Calculated properties

LiLa2MoO6 (No. 14); DFT-HSE06; lattice parameter along the a axis 5.584 angstrom; lattice parameter b 5.702 angstrom; c 9.632 angstrom; vs experiment: a = 5.594, b = 5.692 Å (299.7 K, neutron powder diffraction, on the paper's own axes)
Co (Fm-3m), (110) surface, 3.7 Å film; DFT-PBEsol; electronic DOS in a window of about ±0.2 eV centered on the Fermi energy 1.560 states/eV per atom; spin polarisation in the vicinity of the Fermi level -80.36 %; maximum local spin moment 1.864 μ_B
CaPd2Ga3 (No. 191), tantalum dopant on a calcium site (TaCa), on 1 of 6 sublattice sites; DFT-HSE06; energy of substitution 2.58 eV
ScInSe2 (R-3m), (11-20) surface, 3.9 Å film; DFT-HSE06; valence band maximum below the vacuum level 5.90 eV
RhCo, (110) surface slab, film thickness ~9 Å, {100}-oriented with respect to the parent cubic axes, Ni in place of the outermost Co; DFT-r2SCAN; computed energy gap 0.00 eV
Sn3S4Se2 (No. 146), 2D sheet, thickness of 2 layers; r²SCAN+D3(BJ); electron effective mass 0.36 m₀
Ir5CoAl4(110) surface (No. 123), t_film = 4.2 Å; DFT-HSE06; computed energy gap 0.00 eV
La4ZnCdAs8 (I-42m); r²SCAN-L; electronic DOS in a window of about ±0.4 eV centered on the Fermi energy 0.256 states/eV per atom
LiSc2NbN4 (Fmm2); DFT-HSE06; harmonic mean of the directional hole effective masses 0.846 m₀
RhNi4Cu4(001) surface (No. 139), t_film = 7.0 Å; DFT-HSE06 (remark: doubtful); WF 4.23 eV
CuAu-ordered CuInS2, antimony dopant on an indium site (SbIn), 12.5% Sb substitution; DFT-HSE06; computed max. energy gap near E_F 1.352 eV; computed energy gap between occupied and unoccupied states 1.352 eV; vs experiment: undoped CuInS2 (chalcopyrite, I-42d): band gap 1.5 eV (298 K)
HfTi7Zn4N4 (No. 164), middle dopant pair; OFR2; electronic DOS in a window of about ±0.4 eV centered on the Fermi energy 0.505 states/eV per atom
Ta4Mo3Ir (No. 47), neutral iridium vacancy defect (VIr), periodic cell with 32 atoms; DFT-r2SCAN; mean outward relaxation of the nearest neighbours around the defect -0.061 angstrom; maximum change in position of a host atom 0.066 angstrom
HMnCl3 (No. 2), neutral chlorine vacancy defect (VCl) (site 2 of 3), periodic cell with 30 atoms; DFT-HSE06 (remark: not the ground state; doubtful); computed max. energy gap near E_F 2.060 eV
CaNb2Ru3 (No. 123), gold dopant on a ruthenium site (AuRu) (14-fold site), on 1 of 12 sublattice sites; DFT-r2SCAN; energy of substitution 1.19 eV
HfTi2VO8, (001) surface slab, around 10 Å in thickness, indices relative to the ordered structure's axes, outermost O exchanged for Se; HISS (remark: doubtful: this k-mesh is coarse for a metal); WF 6.16 eV
LaPt4Zn (No. 216), neutral nitrogen interstitial defect (N_i), 24-atom supercell, referenced to the pure elements; SevenNet-l3i5 (machine-learned potential); defect formation enthalpy ΔH_f 1.03 eV
SrTl2O2 (No. 166), 2D sheet, 1 ML; r²SCAN+D4; valence band maximum below the vacuum level 5.34 eV
paramontroseite VO2 (Pnma), (100) surface, 13.9 Å film; DFT-HSE06 (remark: doubtful: it includes the strain energy of another functional's geometry); γ_surf 0.61 J/m²
K2In2AsP (No. 2); BEEF-vdW; harmonic mean of the directional hole effective masses 0.859 m₀
Cd3Zn2SSe4 (Cm), neutral Zn interstitial, 30-atom cell; DFT-r2SCAN; maximum change in position of a host atom 0.308 angstrom
ZrRh2 (No. 62); r²SCAN-L; electronic DOS in a window of about ±0.4 eV centered on the Fermi energy 0.692 states/eV per atom
1T-PdSe2 (No. 164), neutral palladium-on-selenium antisite (PdSe), periodic cell with 27 atoms; r²SCAN+rVV10; electronic DOS in a window of about ±0.4 eV centered on the Fermi energy 0.377 states/eV per atom
Zr3GeO8 (No. 215); SevenNet-l3i5 (machine-learned potential); atomic volume 11.2 Å3/atom; vs experiment: Zr3GeO8 (I-42m): volume 10.91 Å³/atom (diffraction)